Calculated properties

r2SCAN gives Ba3CaTi4O12 (Pmm2) a mean atomic volume of 12.7 Å^3/atom.
r2SCAN gives Cu$_{2}$LiSe$_{4}$V (P$\bar{4}$2m, no. 111) a mean atomic volume of 23.8 Å^3/atom.
r2SCAN predicts that AgGaSiSe4 (I-4) has a mean atomic volume of 25.0 Å^3/atom.
r2SCAN predicts that O$_{3}$TaTl (Pm$\bar{3}$m, no. 221) has a mean atomic volume of 13.2 Å^3/atom.
r2SCAN predicts that Ru3OsSi4 (Im-3m) has a mean atomic volume of 12.4 Å^3/atom.
r²SCAN+rVV10 gives CdRb$_{2}$SiTe$_{4}$ (C2, no. 5) a mean atomic volume of 38.2 Å^3/atom.
In experiments on AgRb2S4Ta (Fddd), the volume is 29.64 Å³/atom (diffraction). r²SCAN+rVV10 predicts that AgRb$_{2}$S$_{4}$Ta (Fddd, no. 70) has a mean atomic volume of 29.0 Å^3/atom.
r2SCAN gives LiClF2 (C2) a mean atomic volume of 14.9 Å^3/atom.
r2SCAN gives RbGaSe2 (C2/c) a mean atomic volume of 32.3 Å^3/atom.
When MoO5Pb2 (C2/m) is measured, the volume is 17.19 Å³/atom (293 K, diffraction). rev-vdW-DF2 gives lanarkite-type MoO$_{5}$Pb$_{2}$ a mean atomic volume of 17.5 Å^3/atom.
r²SCAN+rVV10 gives Bi$_{2}$K$_{2}$Tl (Pnma, no. 62) a mean atomic volume of 38.8 Å^3/atom.
r²SCAN+rVV10 predicts that Li$_{4}$Sb$_{2}$Zn (R3m, no. 160) has a mean atomic volume of 18.9 Å^3/atom.
PBEsol gives MgSi$_{2}$Th$_{2}$ (P4/mbm, no. 127) a mean atomic volume of 22.8 Å^3/atom.
r2SCAN predicts that Be$_{4}$Cu$_{3}$Pt (Im$\bar{3}$m, no. 229) has a mean atomic volume of 10.1 Å^3/atom.
r2SCAN gives InSbF6 (R-3) a mean atomic volume of 16.4 Å^3/atom.
r²SCAN+rVV10 gives CaP$_{2}$Pt (Cmcm, no. 63) a mean atomic volume of 18.9 Å^3/atom.
r²SCAN+rVV10 gives BaSb$_{2}$Zn (P4/nmm, no. 129) a mean atomic volume of 29.8 Å^3/atom.
Measurements on Pb2Pd (I4/mcm) find a volume of 22.95 Å³/atom (diffraction). PBEsol gives Pb$_{2}$Pd (Fm$\bar{3}$m, no. 225) a mean atomic volume of 24.9 Å^3/atom.
r²SCAN+rVV10 gives CdGa$_{2}$HfN$_{4}$ (R3m, no. 160) a mean atomic volume of 12.4 Å^3/atom.
r²SCAN+rVV10 gives AlPS$_{2}$Zn$_{2}$ (Imm2, no. 44) a mean atomic volume of 19.7 Å^3/atom.
r²SCAN+rVV10 predicts that CsVF6 (R-3m) has a mean atomic volume of 16.9 Å^3/atom.
PBEsol predicts that Nb$_{3}$Re (P4/mmm, no. 123) has a mean atomic volume of 16.6 Å^3/atom.
r2SCAN gives Cd$_{3}$Li$_{4}$P$_{4}$Zn (Pmn2$_{1}$, no. 31) a mean atomic volume of 17.8 Å^3/atom.
r2SCAN predicts that CoCs$_{2}$H$_{6}$K (Fm$\bar{3}$m, no. 225) has a mean atomic volume of 16.2 Å^3/atom.